Simulation summary

Within r2SCAN, B2 MgAg (Pm-3m) (+1.5% biaxial strain in the (001) plane) (remark: doubtful: the k-mesh, or the interpolation on it, may be too coarse) is found to have a ρ(300 K) of 3.9 μΩ-cm. Experimentally, unstrained MgAg (Pm-3m) has a resistivity of 4.873 μΩ cm. Ti2CGe MAX phase (P63/mmc, No. 194) (+0.75% uniaxial strain along [0001]) was studied in PBEsol, where its ρ(300 K) equals 15.9 μΩ-cm. Experimentally, unstrained Ti2CGe (211 MAX phase, P63/mmc) has a resistivity of 30 μΩ cm (300 K). Within r2SCAN, W2Mo (P-3m1, No. 164) is found to have a ρ(300 K) of 5.2 μΩ-cm. Within PBEsol, W2RhAl5 (P4/mmm, No. 123) is found to have a ρ(300 K) of 60.7 μΩ-cm. Ta2VNbC2 (P3m1, No. 156) was studied in PBEsol, where its ρ(300 K) equals 30.4 μΩ-cm. AlB2-type tantalum diboride was studied in r2SCAN, where its ρ(300 K) equals 11.7 μΩ-cm. In the lab, it shows a resistivity of 37.4 μΩ cm (hexagonal). hexagonal titanium diboride was studied in PBEsol (remark: doubtful), where its ρ(300 K) equals 6.4 μΩ-cm. Experimentally, it has a resistivity of 6.7 μΩ cm (single crystal, 298 K, 16.5 and 90 deg to growth axis). Pd3Cu3Sn2 (P-6m2, No. 187) was studied in PBEsol, where its ρ(300 K) equals 14.4 μΩ-cm. face-centered cubic platinum was studied in r2SCAN, where its ρ(300 K) equals 10.5 μΩ-cm. When it is measured, the resistivity is 10.6 μΩ cm (bulk). L12 Ni3Ge (Pm-3m) (+2.4% uniaxial strain along [111]) was studied in PBEsol (remark: doubtful), where its ρ(300 K) equals 39.0 μΩ-cm. Within r2SCAN, ZrNbSi (P3m1) is found to have a ρ(300 K) of 24.3 μΩ-cm. ZrWN (P3m1, No. 156) (on the lattice of TiWN) was studied in r2SCAN, where its ρ(300 K) equals 15.2 μΩ-cm. Within r2SCAN, anti-NiAs-type niobium(III) nitride (+2% biaxial strain in the (0001) plane) is found to have a ρ(300 K) of 19.0 μΩ-cm. As measured, unstrained NbN (phase not stated) has a resistivity of 78 μΩ cm. LaAuGe (P63mc, No. 186) (-1.5% biaxial strain in the (0001) plane) was studied in PBEsol (remark: doubtful), where its ρ(300 K) equals 98.0 μΩ-cm. hcp Y (P63/mmc) (+1% biaxial strain in the (0001) plane) was studied in PBEsol, where its ρ(300 K) equals 46.7 μΩ-cm. Measurements on unstrained Y (P63/mmc) find a resistivity of 58.8 μΩ cm (273 K, electrical conductivity). TiTaW2 (P4/mmm, No. 123) was studied in r2SCAN, where its ρ(300 K) equals 13.9 μΩ-cm. cubic Laves phase HfW2 (-0.5% uniaxial strain along [111]) was studied in PBEsol, where its ρ(300 K) equals 11.0 μΩ-cm. CsCl-type RuSi (Pm-3m) was studied in r2SCAN, where its ρ(300 K) equals 4.7 μΩ-cm. fcc aluminium (at 6 GPa) was studied in PBEsol, where its ρ(300 K) equals 1.9 μΩ-cm. In the lab, Al (Fm-3m) at ambient pressure shows a resistivity of 2.65 μΩ cm (bulk metal). rock-salt ZrN (Fm-3m) (+1% uniaxial strain along [110]) was studied in PBEsol, where its ρ(300 K) equals 11.6 μΩ-cm. As measured, unstrained ZrN (Fm-3m) has a resistivity of 20 μΩ cm (ceramic). Ti2Mo (P-3m1, No. 164) was studied in PBEsol, where its ρ(300 K) equals 40.1 μΩ-cm. Within r2SCAN, rock-salt scandium monosulphide (Fm-3m, No. 225) is found to have a ρ(300 K) of 34.2 μΩ-cm. In experiments on it, the resistivity is 20 μΩ cm (300 K). Within PBEsol, AlB2-type hafnium diboride (P6/mmm, No. 191) (-0.8% uniaxial strain along [0001]) is found to have a ρ(300 K) of 4.6 μΩ-cm. Measurements on unstrained HfB2 (P6/mmm) find a resistivity of 10 μΩ cm. antiperovskite Sc3InN (Pm-3m, No. 221) was studied in r2SCAN, where its ρ(300 K) equals 21.5 μΩ-cm. hcp elemental cadmium (+4.5% shear strain between [0001] and [11-20]) was studied in PBEsol, where its ρ(300 K) equals 8.3 μΩ-cm. In experiments on unstrained Cd (P63/mmc), the resistivity is 6.83 μΩ cm (273 K). Y2C (R-3m) (+1.5% uniaxial strain along [0001]) was studied in PBEsol, where its ρ(300 K) equals 46.0 μΩ-cm. In experiments on unstrained Y2C (R-3m), the resistivity is 217 μΩ cm (polycrystal, 300 K). rock-salt yttrium monoarsenide (Fm-3m, No. 225) (-1.5% biaxial strain in the (001) plane) was studied in r2SCAN (remark: doubtful), where its ρ(300 K) equals 28.7 μΩ-cm. Within r2SCAN, B2 ScAg (Pm-3m) (+2% uniaxial strain along [001]) is found to have a ρ(300 K) of 19.5 μΩ-cm. Within r2SCAN, MoNbSi (P3m1, No. 156) (on the lattice of TaNbSi) is found to have a ρ(300 K) of 38.6 μΩ-cm. CaF2-type cobalt disilicide (+2% uniaxial strain along [110], other dimensions held) was studied in r2SCAN, where its ρ(300 K) equals 9.7 μΩ-cm. In the lab, unstrained CoSi2 (Fm-3m) shows a resistivity of 15 μΩ cm (single crystal, 298 K, high residual resistivity from defects). Within r2SCAN, hcp elemental magnesium (at 4 GPa) is found to have a ρ(300 K) of 3.6 μΩ-cm. Measurements on Mg (hcp, P63/mmc) at ambient pressure find a resistivity of 4.4 μΩ cm. osbornite (titanium(III) nitride) (-0.5% biaxial strain in the (110) plane) was studied in PBEsol, where its ρ(300 K) equals 13.8 μΩ-cm. Experimentally, unstrained TiN (Fm-3m) has a resistivity of 25 μΩ cm (bulk).